DFT results

intermetallic CoAg (R-3m, no. 166), Mn_{Co} center, on 1 of 16 sublattice sites
functional: DFT-HSE06
remark: doubtful: the cells may be in different spin or electronic states, so their differences needn't come from the stated change
density of states within about 0.4 eV of the Fermi level: 0.307 states/eV per atom
spin polarisation near the Fermi level: -24.99 %
net spin moment of the cell: 35.98 μB

zirconium titanium molybdenum carbide (Zr3TiMoC5) (Cm, no. 8), neutral V_{C} center (site 5 of 5), supercell of 30 atoms
functional: DFT-r2SCAN
density of states within about 0.4 eV of the Fermi level: 0.219 states/eV per atom

titanium tin tantalum sulfide (TiSn2TaS8) (P2/m, no. 10), atomically thin sheet, 2-layer slab
functional: rVV10
remark: doubtful: the cells may differ in a second way, such as a distortion that only some of them made, so their differences needn't come from the stated change
density of states within about 0.2 eV of the Fermi level: 0.188 states/eV per atom

potassium ruthenium lead oxide (KRuPb2O6) (P21/c, no. 14), (010) facet, t_film = 6.3 Å
functional: DFT-HSE06
remark: doubtful: it includes the strain energy of another functional's geometry
surface energy: 0.29 J/m²

intermetallic WPd4Au (Pmmm, no. 47), (110) facet, t_film = 4.5 Å
functional: HSE12
remark: doubtful: the average over energy may be far from the value at the Fermi level itself, and can even change the other way
density of states within about 0.2 eV of the Fermi level: 0.311 states/eV per atom

Pd5S2 (P-1), Mn substituting for Pd (10-fold site), 1 in 20
functional: DFT-PBEsol
spin polarisation near the Fermi level: 2.25 %
net spin moment of the cell: 3.88 μB
largest spin moment on one atom: 3.545 μB

BaIr2 (P4332), neutral Ir vacancy, 24-atom cell
functional: HSE03
remark: doubtful: the cell's symmetry or starting geometry may have kept it from a lower structure
density of states within about 0.4 eV of the Fermi level: 0.584 states/eV per atom

GeIr2Si5Sr2 (Amm2, no. 38)
functional: PET-MAD-S 1.6 (machine-learned potential)
transverse speed of sound in a polycrystal: 2.668 km/s
elastic Debye temperature: 334.2 K

Cs2La2SSe3 (P3m1), As substituting for Se (site 2 of 3), 8.33% As
functional: DFT-PBEsol
calculated widest gap near the Fermi level: 1.496 eV
calculated gap between filled and empty levels: 0.000 eV

HNSr2 (P-3m1, no. 164)
functional: DFT-PBEsol
calculated band gap: 1.73 eV

intermetallic TiMo8 (I4/mmm, no. 139), (100) facet, t_film = 9.4 Å
functional: r2SCAN+SOC
work function: 4.10 eV

yttrium platinum gallium germanide (YPt2GaGe) (P4/nmm, no. 129), (100) facet, t_film = 8.3 Å
functional: HISS
remark: doubtful: it includes the strain energy of another functional's geometry
surface energy: 1.32 J/m²

zirconium titanium vanadium carbide (ZrTi3V2C6) (C2/m, no. 12)
functional: DFT-PBEsol
remark: without LO-TO splitting
top optical phonon: 750 cm⁻¹

9R-BaO3Ru (R-3m, no. 166)
functional: BEEF-vdW
density of states within about 0.4 eV of the Fermi level: 0.602 states/eV per atom

rhombohedral AlLaO3
functional: revPBE0
calculated widest gap near the Fermi level: 6.099 eV
calculated gap between filled and empty levels: 6.099 eV
lab value: band gap = 5.6 eV (single crystal, optical measurement)

thallium cadmium bismuth antimonide (Tl6Cd2BiSb) (Pm, no. 6)
functional: DFT-HSE06
volume: 29.4 Å³ per atom

barium platinum boride (Ba3Pt7B2) (C2/m, no. 12), C_{B} center, on 1 of 6 sublattice sites
functional: DFT-PBEsol
density of states within about 0.4 eV of the Fermi level: 0.319 states/eV per atom

intermetallic Y6In5Ga (C2/m, no. 12), neutral V_{Y} center (next to 2 Ga, 6 In and 6 Y), pure-element reservoirs, 36-atom supercell
functional: DFT-HSE06
remark: doubtful: it includes the strain energy of another functional's geometry
defect formation energy: 1.52 eV

intermetallic Nb12CuPb3 (Fm-3, no. 202)
functional: DFT-r2SCAN
density: 10.05 g/cm³
mean distance to the nearest neighbour: 2.671 Å
lattice constant a: 10.60 Å
mean distance from Cu to its 12 nearest neighbours: 2.844 Å
mean distance from Pb to its 12 nearest neighbours: 3.003 Å

strontium indium phosphide (SrInP) (P4/nmm, no. 129), (100) facet, t_film = 6.4 Å
functional: DFT-HSE06
calculated band gap: 0.00 eV

CaSeTeY (R3m, no. 160), (11-20) facet, t_film = 8.4 Å
functional: PET-OMAD-S (machine-learned potential)
surface energy: 0.77 J/m²

strontium palladium tin antimonide (Sr2Pd4SnSb3) (P-4m2, no. 115), neutral O_{i} center, supercell of 30 atoms
functional: r2SCAN+D3(BJ)-ATM
density of states within about 0.4 eV of the Fermi level: 0.429 states/eV per atom

Br6CdSbTl (P312, no. 149), (11-20) facet, t_film = 3.6 Å
functional: HISS
remark: doubtful: it includes the strain energy of another functional's geometry
surface energy: 0.13 J/m²

hafnium nickel silicide (HfNi2Si2) (P4/nmm, no. 129), Ti_{Hf} center, on 1 of 8 sublattice sites
functional: DFT-HSE06
substitution energy: 0.82 eV

intermetallic CoAg2Al2 (I4mm, no. 107), (110) facet, t_film = 14.6 Å
functional: DFT-r2SCAN
mean distance to the nearest neighbour: 2.596 Å
distance between the film's outermost nuclei: 12.91 Å
shortest distance between two atoms: 2.401 Å

NbCr (Pm-3m), (110) surface, 8.7 Å film
functional: DFT (LDA)
density of states within about 0.2 eV of the Fermi level: 1.141 states/eV per atom

Pt5S4Se6 (P-3m1, no. 164), neutral Se_{Pt} center (site 1 of 3), supercell of 45 atoms
functional: HSE03
calculated widest gap near the Fermi level: 0.417 eV
calculated gap between filled and empty levels: 0.417 eV

intermetallic Pt3AgZn2 (P4/mmm, no. 123), neutral V_{Ag} center, supercell of 24 atoms
functional: DFT-PBEsol
density of states within about 0.4 eV of the Fermi level: 0.346 states/eV per atom

intermetallic Nb5IrRh4 (P4/mmm, no. 123), (101) facet, t_film = 8.4 Å
functional: DFT-PBEsol
remark: doubtful
density of states within about 0.2 eV of the Fermi level: 0.977 states/eV per atom

francium rubidium lutetium fluoride (Fr2RbLuF6) (Fm-3m, no. 225), (110) facet, t_film = 6.8 Å
functional: DFT-HSE06
mean distance to the nearest neighbour: 2.360 Å
distance between the film's outermost nuclei: 5.421 Å
shortest distance between two atoms: 2.099 Å

δ-Pd2Al3 (P-3m1), (10-10) surface, 14.6 Å film
functional: r2SCAN+rVV10
surface energy: 2.16 J/m²

intermetallic MnRuNiGa (F-43m, no. 216)
functional: DFT-r2SCAN
net moment: 1.03 μB per atom